| Compound | Space group | Case | experiment | Theory | Remark | Atomic volume [Å^3/atom] |
|---|---|---|---|---|---|---|
| BaZrO3 | R-3c | - | BaZrO3 (Pm-3m): volume 14.73 Å³/atom (diffraction) | PBEsol | - | 14.6 |
| cubic Ti$_{3}$P | Pm$\bar{3}$n | - | - | PBEsol | - | 14.3 |
| L12 TaIr3 | Pm-3m | - | volume 14.67 Å³/atom (diffraction) | HISS | - | 14.5 |
| monoclinic TiGeO$_{4}$ | P2$_{1}$/c | - | - | rigid-ion Morse (force field) | - | 9.9 |
| monoclinic iodyl fluoride (IO$_{2}$F) | Cc | - | - | SevenNet-0+D3(BJ) (machine-learned potential) | - | 16.3 |
| tetragonal LaAg$_{2}$Al$_{2}$ | I4/mmm | (110) plane strained biaxially by +1.5% | - | HSE06 | - | 22.0 |
| monoclinic ordered Ta$_{0.5}$Nb$_{0.5}$Mo | C2/m | - | - | BEEF-vdW | - | 16.9 |
| CsRbLi2Se2 | P4mm | - | - | PBEsol | - | 27.0 |
| Zr2Nb2CN | P2/m | - | - | HSE06 | - | 14.9 |
| hexagonal Ti$_{3}$W$_{3}$Ge$_{2}$Si | P$\bar{6}$2m | - | - | HSE06 | - | 15.3 |
| tetragonal TiNbN | P4/nmm | - | - | SevenNet-l3i5 (machine-learned potential) | - | 13.0 |
| CsRbLi2Zn2O4 | C222 | -2% uniaxial strain along [001] | - | MACE-MPA-0 (machine-learned potential) | - | 15.2 |
| tetragonal Hf$_{2}$Zr$_{2}$O | P4/mmm | - | - | HSE06 | - | 18.5 |
| rhombohedral Ga$_{7}$P$_{5}$Sb$_{2}$ | R3m | - | - | PET-OMat-S (machine-learned potential) | - | 23.3 |
| SnGeSi4 | P3m1 | at 1 GPa | - | LAK | - | 23.2 |
| PdSbAs | Pmn21 | +1.6% biaxial strain in the (001) plane | - | PBEsol | - | 21.3 |
| Sr2Au2AsPO8 | Amm2 | - | - | mBEEF | - | 15.1 |
| trigonal CaMg$_{2}$Te$_{3}$ | P$\bar{3}$m1 | - | - | MACE-MPA-0+D3(BJ) (machine-learned potential) | - | 27.2 |
| rhombohedral Y$_{3}$S$_{2}$ | R$\bar{3}$m | - | - | PBEsol | - | 23.3 |
| K2CdSnS4 | I-4 | - | - | optB88-vdW | - | 28.9 |
| trigonal ordered Mg$_{0.5}$Hg$_{0.5}$Te | P3m1 | external pressure of 2 GPa | - | PBEsol | - | 32.5 |
| tetragonal ordered Ge$_{0.25}$Si$_{0.75}$C | P$\bar{4}$m2 | uniaxial [001] strain of +1.5% | - | PET-OMat-S (machine-learned potential) | - | 11.0 |
| tetragonal ZrPt$_{2}$Ni | P4/mmm | - | - | HSE06 | - | 15.1 |
| tetragonal ScPt$_{2}$Sn | P4/mmm | - | ScPt2Sn (Fm-3m): volume 17.28 Å³/atom (diffraction) | OFR2 | - | 17.6 |
| zincblende gallium antimonide | - | - | - | PBEsol | - | 28.6 |
| half-Heusler NbRhSn | - | - | volume 19.21 Å³/atom (diffraction) | LDA | - | 18.8 |
| orthorhombic silica (SiO$_{2}$) | Ibam | - | SiO2 (P3121): volume 12.58 Å³/atom (diffraction) | PET-OMat-S (machine-learned potential) | - | 13.8 |
| chalcopyrite zinc tin nitride | - | - | - | B1WC | - | 13.2 |
| 1T-platinum disulfide | - | - | volume 18.26 Å³/atom (diffraction) | LDA | doubtful: it relaxed to a cell whose proportions differ from the given one's by over 8% | 16.7 |
| orthorhombic Sn$_{2}$Si$_{4}$GeC | Cmm2 | - | - | PBEsol | - | 20.5 |
| cubic Hf$_{2}$MnIr | Fm$\bar{3}$m | - | - | r²SCAN | - | 16.4 |
| MgHgSe2 | C2/m | - | - | PET-MAD-S 1.6 (machine-learned potential) | - | 25.9 |